DFT results

orthorhombic LaTiO$_3$ in No. 62 was studied in r2SCAN, where its cell parameter a equals 5.602 Å, its lattice parameter b equals 7.887 Å and its unit-cell edge length c equals 5.560 Å. In experiments on LaTiO3 (Pnma), a = 5.612 Å (polycrystal, powder diffraction, on the paper's own axes).